First-principles data

We ran hybrid DFT (HSE06) on TlCoIrCl6 (C2, No. 5) and found that its calculated direct gap E_g^dir is 3.31 eV and its calculated energy gap including spin-orbit interaction is 3.03 eV.

When ordered Ba0.5Sr0.5Fe2O4 (P-31m, No. 162) is calculated with GW (G0W0@r2SCAN), the calculated direct gap E_g^dir is 4.23 eV, the calculated energy gap including spin-orbit interaction is 4.21 eV, the quasiparticle renormalization factor Z at the VBM is 0.69 and the quasiparticle residue at the bottom of the conduction band is 0.65.

We ran hybrid DFT (HSE06) on ScCrTeO6 (P-31c, No. 163) and found that its calculated direct gap E_g^dir is 4.24 eV and its calculated energy gap including spin-orbit interaction is 4.12 eV.

We ran hybrid DFT (HSE06) on LiVO(AsO4) (Pnma, No. 62) and found that its calculated direct gap E_g^dir is 3.52 eV.

When C28H20N2O4 (P-1, No. 2) is calculated with r2SCAN+rVV10, the calculated direct gap E_g^dir is 2.55 eV.

When RbCrP2O5S2 (C2) is calculated with hybrid DFT (HSE06), the calculated direct gap E_g^dir is 3.94 eV.

When Tl2P2S6 (Immm, No. 71) is calculated with hybrid DFT (HSE06), the calculated direct gap E_g^dir is 2.73 eV, the calculated energy gap including spin-orbit interaction is 2.73 eV and the calculated direct band gap with SOC is 2.73 eV.

When Sr2YTaO6 (I4/m, No. 87) is calculated with hybrid DFT (HSE06), the calculated direct gap E_g^dir is 5.52 eV, the calculated energy gap including spin-orbit interaction is 5.39 eV and the calculated direct band gap with SOC is 5.44 eV. In experiments on Sr2YTaO6 (P21/c), the band gap is 4.7 eV (powder, diffuse reflectance).

When RbKSb2O4 (C2) is calculated with hybrid DFT (HSE06), the calculated direct gap E_g^dir is 3.11 eV, the calculated energy gap including spin-orbit interaction is 3.10 eV and the calculated direct band gap with SOC is 3.11 eV.

We ran r2SCAN+rVV10 on Rb2NaGaBi2 (Ibam, No. 72) and found that its calculated direct gap E_g^dir is 0.59 eV and its calculated energy gap including spin-orbit interaction is 0.12 eV.

We ran hybrid DFT (HSE06) on K3CdZn2F9 (P-3m1, No. 164) and found that its calculated direct gap E_g^dir is 6.22 eV and its calculated energy gap including spin-orbit interaction is 5.81 eV.

We ran hybrid DFT (HSE06) on CsInGeCl6 (P312, No. 149) and found that its calculated direct gap E_g^dir is 4.14 eV and its calculated energy gap including spin-orbit interaction is 3.94 eV.